Benchmark for K2S5 (P212121)

Formation energy
- calculated, r2SCAN+rVV10: -0.723 eV/atom
- expt.: -469 kJ/mol, or -0.694 eV per atom (formation enthalpy, at 298 K, from a table of recommended values)
- expt.: -469 kJ/mol, or -0.6944 eV/atom (formation enthalpy, powder, 298.15 K, National Bureau of Standards selected value from evaluated thermochemical measurements)

Volume
- calculated, r2SCAN+rVV10: 25.4 Å³/atom
- expt.: 26.66 Å³/atom (diffraction)

Density
- calculated, r2SCAN+rVV10: 2.23 g/cm³
- expt.: 2.128 g/cm³
- expt.: 2.13 g/cm³